orthorhombic In₂Sc₂YN₅ (space group #71), (010) surface plane, 9.3 Å film / DFT-PBEsol / surface formation energy: 1.0 J/m²
orthorhombic WTi₃C₂ (space group #46), neutral V(Ti) (site 2 of 2), 24-atom cell, from the pure elements / DFT-r2SCAN / E_f: 4.0 eV
rhombohedral Al₂ScYO₆ (space group #146) / r2SCAN+rVV10 / elastic modulus C44: 89.90 GPa / maximum phonon frequency at Γ (simulation cell): 739.7 cm⁻¹ / enthalpy of mixing ΔH_mix from the R3 end members YAl₃O₆ and YSc₃O₆: 69.70 meV atom⁻¹ / ν_VRH: 0.290 / aggregate compressional wave velocity VP: 8.481 km/s / transverse sound velocity vt of the polycrystalline aggregate: 4.610 km/s
MgP2SnS6 (space group C2), sheet, 2 layers / rev-vdW-DF2 / IP: 5.9 eV
rhombohedral InScY₂N₄ (space group #166) / DFT-PBE (remark: without LO-TO splitting) / highest Γ-point phonon frequency: 569 cm⁻¹
monoclinic SnSi₅ (space group #11), neutral V(Si) (site 3 of 5), 24-atom cell, Sn-rich / DFT-r2SCAN / E_f: 2.7 eV
monoclinic Al₂TaTi (space group #10), Cd(Al) (next to 6 Al, 2 Ta and 4 Ti), 1 in 18 / DFT-r2SCAN / density of electronic states g(E) within roughly 0.4 eV on either side of the Fermi level: 0.813 states/eV per atom
Ni3Zn2Ga (space group P4/mmm) / MACE-MPA-0 (machine-learned potential) / elastic modulus C44: 100.0 GPa / ν_VRH: 0.365 / aggregate compressional wave velocity VP: 4.877 km/s / transverse sound velocity vt of the polycrystalline aggregate: 2.248 km/s / elastic Debye temperature θD: 327.3 K
trigonal Mg₂SrN₂ (space group #164), (11-20) surface plane, 5.5 Å film / rSCAN / IP: 3.4 eV
cadmium selenide, (110)-oriented film, about 9 Å thick, with S for the outermost Se / r2SCAN+D3(BJ) / electron affinity: 4.3 eV
tetragonal ordered Al₀.₅In₀.₅ (space group #123) / DFT-PBEsol (remark: doubtful: the cell and its end members may not have kept one structure) / alloy formation energy referenced to the I4/mmm phases of indium and aluminum: 167.6 meV atom⁻¹
SnP (space group P-3m1) / DFT-PBE / density of electronic states g(E) within roughly 0.2 eV on either side of the Fermi level: 0.167 states/eV per atom / average band velocity magnitude at EF: 4.570 10⁵ m/s
orthorhombic titanium orthosilicate (space group #65), (100) surface plane, 6.2 Å film / DFT-PBEsol / electron affinity: 4.6 eV
monoclinic Al₅Zn₂ (space group #12), (100) surface plane, 4.7 Å film / DFT-PBE / density of electronic states g(E) within roughly 0.2 eV on either side of the Fermi level: 0.427 states/eV per atom
AlB5N6 (space group Cm), C substituting for N (site 2 of 6), 1 in 18 / SevenNet-0 (machine-learned potential) (remark: doubtful: it includes the strain energy of another functional's geometry) / ΔE_sub: 3.8 eV
indium arsenide, (110)-oriented film, about 11 Å thick, with Sb for the outermost As / DFT-PBEsol / calculated Eg: 0.4 eV
2H-tungsten disulfide (space group #194), 2D slab, 1 layer / rev-vdW-DF2 / cleavage energy Ecl: 0.4 J/m²
tetragonal ordered MgS₀.₅Se₀.₅ (space group #123), (110) surface plane, 8.0 Å film / DFT (LDA) / IP: 5.6 eV
tetragonal iron (space group #139), Mn(Fe), 1 in 32 / DFT-PBE / density of electronic states g(E) within roughly 0.4 eV on either side of the Fermi level: 1.244 states/eV per atom / DOS spin polarization near EF: -0.53 % / net magnetic moment of the simulation cell (spin only): 0.859 Bohr magnetons / largest local spin magnetic moment μ_spin: 2.135 Bohr magnetons
ZrSnSSe3 (space group Cm), sheet, 1 layer / DFT (LDA) / cleavage energy Ecl: 0.2 J/m²
RuIr3O8 (space group Cmmm), F substituting for O (site 1 of 3), 6.25% F / DFT-PBE / density of electronic states g(E) within roughly 0.4 eV on either side of the Fermi level: 0.484 states/eV per atom
chalcopyrite silver indium selenide, (110) surface plane, 4.3 Å film / HSEsol / IP: 6.6 eV
3C-SiC (space group F-43m) / optB88-vdW / volume per atom: 11 A^3/atom [lab value: volume 10.35 Å³/atom (diffraction)]
trigonal Sn₂GePb (space group #156), (11-20) surface plane, 4.5 Å film / DFT-PBEsol / mean distance to the closest neighbouring atom: 2.704 angstrom / film thickness (nucleus to nucleus): 3.276 angstrom / closest atom–atom distance: 2.635 angstrom